ZnNiP [No. 139] was studied in PET-OMat-S (machine-learned potential), where its lowest optical phonon at the zone centre (negative if imaginary) equals 110.3 cm⁻¹.

Within MACE-MPA-0+D3(BJ) (machine-learned potential), BaCaBiTaO6 [No. 146] is found to have a lowest optical phonon at the zone centre (negative if imaginary) of 86.56 cm⁻¹.

CTiV [P-3m1] (2 + 2 superlattice) was studied in PET-MAD-S 1.6 (machine-learned potential), where its bulk modulus equals 160 GPa.

kawazulite (Bi2Te2Se) (-1.5% uniaxial strain along [1-100]) was studied in HSE06+D3(BJ), where its volume equals 30.4 Å³ per atom.

Within HSE06 hybrid DFT, TiCrC2 [No. 160] (on the lattice of TiMoC2) (remark: without LO-TO splitting) is found to have a top optical phonon of 625 cm⁻¹.

Within r2SCAN meta-GGA, CaCrOTe [No. 31] (remark: doubtful) is found to have a highest zone-centre vibration of the computed cell of 547.7 cm⁻¹.

WSi2C3 [No. 44] (-0.75% uniaxial strain along [001]) was studied in r2SCAN meta-GGA, where its volume equals 11.2 Å³ per atom.

Within HSE06 hybrid DFT, Be2Cd3STe4 [Imm2] is found to have a calculated band gap of 1.81 eV.

Within GGA-PBEsol, HfZnNiAl [No. 186] is found to have a bulk modulus of 143 GPa.

CsKCd2SPo2 [No. 8] was studied in optB86b-vdW, where its calculated smallest direct gap equals 0.930 eV.

Within GGA-PBEsol, Nb3TiCN2 [No. 44] is found to have an energy of formation of -1.07 eV per atom.

Ca2ZnTe2S [No. 71] was studied in DFT-LDA, where its mean electron mass equals 0.71 electron masses.

Within optPBE-vdW, Rb2BiSbO4 [No. 5] (-1.5% uniaxial strain along [100]) is found to have an energy relative to the unstrained cell of 0.592 meV/atom and a uniaxial stress, positive in tension of -0.534 GPa.

Within r2SCAN meta-GGA, Na2CdOTe [No. 123] is found to have an onset of strong absorption (10 per μm) of 2.012 eV, a reflectance at 589 nm of 23.35 %, a refractive index at 589 nm of 2.766, an extinction coefficient at 589 nm of 0.500, a refractive index at 193 nm of 1.524 and an extinction coefficient at 193 nm of 1.581.

Within GGA-PBEsol, CsRb3Tl2Ag2Te4 [Pm] (on the lattice of CsRb3Tl2In2Te4) (remark: without LO-TO splitting) is found to have a top optical phonon of 150 cm⁻¹.

MoNi2Ga [P4/mmm] was studied in GGA-PBEsol (remark: doubtful), where its mean Fermi velocity equals 3.417 10⁵ m/s.

TiSi4C5 [Imm2] was studied in PET-OMAD-S (machine-learned potential), where its bulk modulus equals 199 GPa.

Within GGA-PBEsol, AcScTeO6 [No. 149] (+2% uniaxial strain along [0001]) is found to have a lowest optical phonon at the zone centre (negative if imaginary) of 96.90 cm⁻¹.

W2CuRh [Pmm2] was studied in PET-OMat-S (machine-learned potential), where its volume equals 14.6 Å³ per atom.

Within GGA-PBEsol, ZnHfF6 [No. 225] is found to have a mean electronic relative permittivity of 2.158, a long-wavelength refractive index (mean over directions) of 1.469 and a birefringence (extraordinary less ordinary index) of 0.000.

Within GGA-PBEsol, TaTi2Mo5 [No. 139] is found to have a lowest optical phonon at the zone centre (negative if imaginary) of 147.8 cm⁻¹, a resistivity from phonons at 300 K (in the basal plane) of 9.748 μΩ cm, a resistivity from phonons at 300 K (along c) of 9.463 μΩ cm, an electron-phonon coupling constant λ of 0.525 and an electrons' mean free path at 300 K of 6.685 nm.

Within GGA-PBEsol, InBi2Te [No. 2] is found to have a density of states within about 0.4 eV of the Fermi level of 0.320 states/eV per atom.

CoAsS [No. 31] was studied in TM, where its density of states within about 0.2 eV of the Fermi level equals 0.055 states/eV per atom.

Within LDA+U, CaZnOS [No. 186] (-0.75% uniaxial strain along [11-20]) is found to have a calculated smallest direct gap of 2.724 eV. Experimentally, CaZnOS (P63mc) has an optical gap of 4.5 eV (the peak of the host exciton's band, not its onset, at 10 K, by luminescence excitation spectroscopy, on a powder).